DFT results

Task: estimate the r2SCAN result for ordered Ba₀.₇₅Sr₀.₂₅HN [Imm2, #44].
Answer: effective mass of electrons 0.36 mₑ

Task: estimate the r2SCAN result for H₅KNa₂Zn [Immm, #71] (-1.5% biaxial strain in the (001) plane).
Answer: calculated smallest direct gap 2.280 eV

Task: estimate the PET-OMAD-S (machine-learned potential) result for LaPt₂Si [R-3m, #166].
Answer: V/N 20 Å^3/atom

Task: estimate the r2SCAN+D3(BJ)-ATM result for CsFH₂Mg [P4/mmm, #123].
Answer: hole effective mass m_h* harmonically averaged over directions 0.655 mₑ

Q: What does PET-OMat-S (machine-learned potential) give for Sc₇Sn₄Zr [I-42m, #121]?
A: The G_Hill is 34.64 GPa, the isotropic Young's modulus in the Voigt–Reuss–Hill (VRH) scheme is 88.58 GPa, the elastic modulus C11 is 129.8 GPa, the elastic modulus C12 is 21.04 GPa, the elastic modulus C13 is 37.32 GPa and the elastic modulus C33 is 154.2 GPa.

Q: What does HSE06+D3(BJ) give for Mo3SnS7Te [P3m1] (+0.5% uniaxial strain along [1-100])?
A: The calculated bandgap energy is 0.0 eV.

Task: estimate the OFR2 result for Ga2AlBAs4 [P3m1].
Answer: ΔE_f -0.2 eV atom⁻¹

Q: What does SCAN give for Mo₅Ti [C2/m, #12]?
A: The density of states N(E) averaged over approximately E_F ± 0.2 eV is 0.528 states/eV per atom.

Q: What does PBEsol give for AuLa₂Pt [Amm2, #38] (remark: without LO-TO splitting)?
A: The highest Γ-point phonon frequency is 129 cm-1.

Task: estimate the PET-OMAD-S (machine-learned potential) result for AuRh₃Zn₂ [P4/mmm, #123].
Answer: V/N 14 Å^3/atom

Task: estimate the r2SCAN result for Ba₃MgN [Pm-3m, #221].
Answer: D_calc 4.090 g/cm³, average nearest-neighbour interatomic distance 3.073 angstrom, a 5.675 angstrom and average Ba-site bond length (2 nearest neighbors) 2.838 angstrom

Q: What does HISS give for Al₄CdP₄Te [R3m, #160] (-1% uniaxial strain along [11-20])?
A: The calculated bandgap energy is 0.9 eV.

Q: What does r2SCAN give for Ba2YZrO6 [C2/m]?
A: The V/N is 16 Å^3/atom.

Task: estimate the SevenNet-l3i5 (machine-learned potential) result for Al₄Eu₂NiPdZn₂ [Amm2, #38].
Answer: G_Hill 25.01 GPa, isotropic Young's modulus in the Voigt–Reuss–Hill (VRH) scheme 67.58 GPa, max. Γ phonon freq. (computed cell) 322.6 cm-1, excess enthalpy over a mechanical mixture of I4mm EuNiZnAl₂ and I4mm EuPdZnAl₂ -1.674 meV/atom, Hill-averaged Poisson ratio 0.351 and aggregate compressional wave velocity V_P 4.257 km/s

Task: estimate the OFR2 result for TaMo3 [Immm].
Answer: V/N 16 Å^3/atom

Task: estimate the r2SCAN result for Y4P3Sb [Cmmm].
Answer: D_calc 4.811 g/cm³, average nearest-neighbour interatomic distance 2.867 angstrom, a 8.252 angstrom, unit-cell edge length b 11.64 angstrom, c-axis length 4.098 angstrom and average P-site bond length (6 nearest neighbors) 2.881 angstrom

Task: estimate the r2SCAN result for Cu₂HgSe₄Ti [I-42m, #121].
Answer: ΔE_f -0.6 eV atom⁻¹

Q: What does rVV10 give for ordered Sn₂Se₀.₅S₂.₅ [Pm, #6]?
A: The D_calc is 4.827 g/cm³, the average nearest-neighbour interatomic distance is 2.708 angstrom, the a is 6.874 angstrom, the unit-cell edge length b is 3.972 angstrom, the c-axis length is 9.290 angstrom and the β (conventional cell) is 104.4 deg.

Q: What does PBEsol give for Bi₃La₃LuSb₃Y₂ [Cm, #8]?
A: The ΔE_f is -1.1 eV atom⁻¹.

Task: estimate the LDA result for LaCuAl3 [I4mm].
Answer: V/N 19 Å^3/atom

Q: What does r2SCAN give for orthorhombic BeN₂Si [Pna2₁, #33] (+1.6% biaxial strain in the (001) plane)?
A: The lowest optical phonon frequency at Γ (imaginary shown as negative) is 304.4 cm-1, the ⟨ε_∞⟩ is 4.287 and the long-wavelength index of refraction (isotropic average) is 2.071.

Task: estimate the PBEsol result for Si2N2O [Cmc21] (-1.5% uniaxial strain along [001], other dimensions held).
Answer: calculated smallest direct gap 5.059 eV

Q: What does LDA give for 1T-S₂Ta (+3.6% uniaxial strain along [11-20]) (remark: without LO-TO splitting)?
A: The highest Γ-point phonon frequency is 371 cm-1.
Experiment gives unstrained S2Ta (2H, P63/mmc) a highest zone-centre phonon of 404 cm⁻¹ (single crystal, 300 K, Raman spectroscopy).

Q: What does LDA give for BiCs₂K₂PZn [R3m, #160]?
A: The V/N is 39 Å^3/atom.